GdScO3 (space group Pnma) (+1.6% uniaxial strain along [010]) was studied in rigid-ion Morse (force field), where its atomic volume equals 13 Å3/atom. In experiments on unstrained GdScO3 (Pnma), the volume is 12.47 Å³/atom (diffraction). ordered Cd$_{0.4}$Zn$_{0.6}$S$_{0.8}$Se$_{0.2}$ (space group R3m) was studied in PBEsol, where its atomic volume equals 22 Å3/atom. SnYSbS4 (space group I-4m2) was studied in PET-OMAD-S (machine-learned potential), where its atomic volume equals 24 Å3/atom. Ca$_{2}$AlVO$_{6}$ (space group Fm-3m) (at 6 GPa) was studied in PBEsol, where its atomic volume equals 10 Å3/atom. ordered GaAs$_{0.75}$P$_{0.25}$ (space group Cm) was studied in PBEsol, where its atomic volume equals 22 Å3/atom. Within rigid-ion Morse (force field), Mn$_{2}$ZrSnO$_{6}$ (space group R3) is found to have an atomic volume of 12 Å3/atom. NbAl$_{2}$ (space group P6$_{4}$22) (at 4.5 GPa) was studied in PBE, where its atomic volume equals 16 Å3/atom. ordered GeSe$_{0.5}$Te$_{0.5}$ (space group Cm) (+1% biaxial strain in the (010) plane) was studied in r2SCAN, where its atomic volume equals 26 Å3/atom. Within PBE, B$_{3}$NP$_{2}$ (space group P3m1) (-0.75% uniaxial strain along [11-20]) is found to have an atomic volume of 10 Å3/atom. Within BKS (force field), α-quartz SiO2 (space group P3121) (-1% uniaxial strain along [0001]) is found to have an atomic volume of 13 Å3/atom. Experiment gives unstrained SiO2 (P3121) a volume of 12.58 Å³/atom (diffraction). ordered Hg$_{0.5}$Zn$_{0.5}$S (space group P3m1) was studied in LDA, where its atomic volume equals 21 Å3/atom. alpha-Ga2O3 (space group R-3c) was studied in GFN1-xTB (tight binding), where its atomic volume equals 10 Å3/atom. In experiments on Ga2O3 (C2/m), the volume is 10.44 Å³/atom (273 K, diffraction). LaPt$_{4}$In (space group F-43m) (+1% biaxial strain in the (001) plane) was studied in PBEsol, where its atomic volume equals 19 Å3/atom. Within LAK, ordered Ga$_{0.5}$In$_{0.5}$P$_{0.5}$Sb$_{0.5}$ (space group R3m) (+1.6% uniaxial strain along [0001]) is found to have an atomic volume of 29 Å3/atom. Within PBE, ordered Hf$_{0.5}$Zr$_{0.5}$NbO$_{4}$ (space group P-4m2) (+1% biaxial strain in the (001) plane) is found to have an atomic volume of 11 Å3/atom. Within PBE, Co$_{2}$NiIn (space group I4/mmm) (+1.2% biaxial strain in the (001) plane) is found to have an atomic volume of 13 Å3/atom. Within SevenNet-l3i5 (machine-learned potential), SrTaNb2O6 (space group Amm2) (-1.6% uniaxial strain along [001]) is found to have an atomic volume of 13 Å3/atom. Within rVV10, ScB$_{5}$N$_{6}$ (space group P-6m2) is found to have an atomic volume of 10 Å3/atom. Within PET-OMAD-S+D3(BJ) (machine-learned potential), YSc$_{2}$N$_{3}$ (space group P-3m1) (-0.8% uniaxial strain along [1-100]) is found to have an atomic volume of 12 Å3/atom. Within LDA, LiC (space group Immm) (-0.75% biaxial strain in the (100) plane) is found to have an atomic volume of 11 Å3/atom. In experiments on unstrained LiC (Immm), the volume is 11.99 Å³/atom (diffraction). Within MACE-MPA-0+D3(BJ) (machine-learned potential), AlB$_{3}$N$_{4}$ (space group P-6m2) (at 1.5 GPa) is found to have an atomic volume of 10 Å3/atom. Within r2SCAN, Ba$_{3}$ZrTi$_{2}$O$_{9}$ (space group P4/mmm) is found to have an atomic volume of 14 Å3/atom. Hg$_{3}$AsBi (space group Cmme) was studied in AM05 (remark: doubtful: it relaxed to a cell whose proportions differ from the given one's by over 8%), where its atomic volume equals 26 Å3/atom. Zr$_{3}$Ti$_{4}$N$_{7}$ (space group C2/m) was studied in r2SCAN, where its atomic volume equals 11 Å3/atom. Within MACE-MPA-0+D3(BJ) (machine-learned potential), SnHfO$_{4}$ (space group Cmmm) is found to have an atomic volume of 13 Å3/atom. titanium orthosilicate (space group P2$_{1}$/c) was studied in PET-MAD-S 1.6+D3(BJ) (machine-learned potential), where its atomic volume equals 9 Å3/atom. Ti$_{3}$Co$_{3}$GeSi$_{2}$ (space group P-6) was studied in PBEsol, where its atomic volume equals 13 Å3/atom. TiPtCuAl$_{3}$ (space group Amm2) (at 3 GPa) was studied in r2SCAN, where its atomic volume equals 14 Å3/atom. Within PBE, LaAgPb$_{5}$ (space group P4/mmm) (+1.5% biaxial strain in the (001) plane) is found to have an atomic volume of 31 Å3/atom. Within r2SCAN, C11b TaNi$_{2}$ is found to have an atomic volume of 13 Å3/atom. In the lab, it shows a volume of 13.23 Å³/atom (diffraction). ordered Cd$_{0.25}$Zn$_{0.75}$O (space group Cm) was studied in PBEsol, where its atomic volume equals 13 Å3/atom. PdHgPb$_{4}$ (space group I422) (-2% uniaxial strain along [001]) was studied in optB88-vdW, where its atomic volume equals 27 Å3/atom.